Calculated properties

compound	space group	system	method	remark	result	observed
Ca8Cr7SbF40	P-1	-	r²SCANh	-	band gap by r2SCANh 3.81 eV	-
Zn16Ge8Si7CN32	P1	-	r²SCANh	-	calculated band gap with spin-orbit coupling 3.98 eV; density 5.61 g/cm³; energy above competing phases 43 meV/atom	-
ScMn2Pt9	P4/mmm	-	r2SCAN	-	density 17.37 g/cm³; energy above competing phases 5 meV/atom; cohesive energy 5.84 eV/atom; states at Fermi level 0.76 per eV per atom	-
Cs3Ag2F6	C2/c	-	r²SCAN+rVV10	-	volume 20 Å³/atom	-
HgInPSe	R3m	-	the study of doping limits (r²SCAN, against HSE06's band edges)	-	p-type doping limit above the valence-band top 0.98 eV	-
V2Ru3Be	P4/mmm	(001)-oriented surface	r2SCAN	-	adsorption energy of O by r2SCAN -1.311 eV	-
Cu3Se2	P-421m	-	r²SCAN+rVV10	the magnetic order is undecided	net moment 0.1 μB/atom	-
K7Ca8Bi8CrCl48	P1	-	HSEsol	-	density 2.96 g/cm³; energy above competing phases 30 meV/atom	-
TbBiV2O8	I-4m2	-	HSE06	4f levels left out	calculated band gap 4.2 eV	TbBiV2O8 (alloy, I41/amd): band gap = 2.62 eV (diffuse reflectance)
LaNi2Al5	Immm	-	r2SCAN	-	net moment 0.0 μB/atom	-
Na2Zn2Se3	C2/c	-	DD-RSH-CAM with spin-orbit coupling	-	calculated band gap 3.3 eV	-
NiRu	P4/mmm	-	r2SCAN	-	bulk modulus 281 GPa	-
LuCoIn4Sn	P4/mmm	-	r²SCAN+rVV10	-	shear modulus 30 GPa; Young's modulus 78 GPa	-
calcite-type scandium orthoborate	-	-	NEVPT2	-	energy of Cr³⁺'s ⁴T2 band 1.928 eV; energy of Cr³⁺'s ⁴T1(F) band 2.93 eV	-
La11Ni4Ag9	Cmmm	-	r²SCAN+rVV10	-	net moment 0.0 μB/atom	-
BaSr2O3	P-3m1	(10-12)-oriented surface	band alignment in G0W0 (on r²SCAN's bands)	-	electron affinity by G0W0 at the most stable face 0.31 eV	-
SrSmAlO4	I4mm	-	r2SCAN	-	volume 12 Å³/atom	-
Zr4PdCu3	Pmm2	-	r2SCAN	the magnetic order is undecided	largest atomic moment 0.23 μB; magnetisation 0.00 T; size of the spin polarisation at Fermi level 0.00 %; lead of parallel spins over the best other order -2 meV per magnetic atom	-
BaTa2O6	P-31m	-	HSE06	-	volume 16 Å³/atom	-
Mg2PN3	Cmc21	(100)-oriented surface	r²SCAN+rVV10	-	ionization energy 3.8 eV	-
dicobalt silicide	P-62m	-	r2SCAN	-	largest atomic moment 1.40 μB; magnetisation 0.71 T; size of the spin polarisation at Fermi level 38 %; lead of parallel spins over the best other order 56 meV per magnetic atom	-
BaHgSe2	Pmc21	(010) surface	r²SCAN+rVV10	-	surface energy 0.6 J/m2	-
BaAg5In	I-4m2	-	r2SCAN	-	density 8.56 g/cm³; energy above competing phases 27 meV/atom; cohesive energy 2.87 eV/atom; states at Fermi level 0.31 per eV per atom	-
SrTa2O6	Pnma	-	r2SCAN	-	energy of a vacancy of O in a face 6.77 eV	-